First-principles data

With r2SCAN, we obtain for Al₇As₆Sb [I4̄m2, no. 119] a theoretical bandgap of 1.43 eV.

Calculations on Ge2Sc2S5 [P-3m1] with HSEsol yield a theoretical bandgap of 1.32 eV.

Calculations on wurtzite copper(I) chloride [P6₃mc, no. 186] with B3PW91 yield a theoretical bandgap of 2.10 eV. When CuCl (γ, F-43m) is measured, the band gap is 3.39 eV.

Calculations on ordered GaTe₀.₅Se₀.₅ [P3m1, no. 156] with HSE06@PBE yield a theoretical bandgap of 0.98 eV. Measurements on GaTe0.5Se0.5 (alloy, monoclinic, C2/m) find a band gap of 1.8 eV (nanostructure, photoluminescence).